DFT results

| Crystal | Space group | Case | Theory | Volume [Å³/atom] | lab value |
|---|---|---|---|---|---|
| BiYO2Se | Cmcm | - | DFT-r2SCAN | 18.0 | - |
| V3Ba2O9 | P21 | +0.75% uniaxial strain along [001] | HSEsol | 14.6 | unstrained V3Ba2O9 (P21): volume = 14.70 Å³/atom (diffraction) |